zinc-blende InAs (-1% (001) biaxial strain) was studied in HSE06 hybrid DFT, where its theoretical lowest direct bandgap equals 0.462 eV. Measurements on unstrained InAs (F-43m) find a band gap of 0.36 eV. Within DFT (PBEsol), InF3 [R-3c, #167] is found to have a compression modulus of 18 GPa. Sn5CdS6 [Pm, #6] (+1.5% (010) biaxial strain, out-of-plane dimension fixed) was studied in DFT-LDA, where its theoretical lowest direct bandgap equals 0.809 eV. ordered HgS0.5Se0.5 [P-4m2, #115] (uniaxial [001] strain of +1%) was studied in r2SCAN meta-GGA (remark: without LO-TO splitting), where its highest optical phonon frequency at Γ equals 224 cm^-1. WSnO5 [Pm, #6] (-0.8% (001) biaxial strain) was studied in r2SCAN meta-GGA, where its strain-induced change in total energy equals 1.467 meV per atom and its average in-plane stress (σxx + σyy)/2 (tensile > 0) equals -2.229 GPa. Fe7CoB4 [Cmm2, #35] was studied in vdW-DF-cx, where its mean density of states in a window of roughly ±0.4 eV centred on EF equals 0.859 states/eV per atom, its spin polarisation in the vicinity of the Fermi level equals -9.42 % and its maximum local spin moment equals 1.779 Bohr magnetons. ordered Ti3Ga0.5Al0.5C [P4/mmm, #123] was studied in DFT (PBEsol), where its mean density of states in a window of roughly ±0.2 eV centred on EF equals 0.601 states/eV per atom. Within DFT (PBEsol), Nb3HfS8 [Cmmm, #65] is found to have a theoretical density of 4.860 g cm⁻³, an average nearest-neighbour interatomic distance of 2.414 angstrom, a lattice parameter a of 8.491 angstrom, a lattice parameter b of 8.513 angstrom, a c lattice constant of 6.746 angstrom and an average of the 3 shortest interatomic distances from the S site of 2.453 angstrom.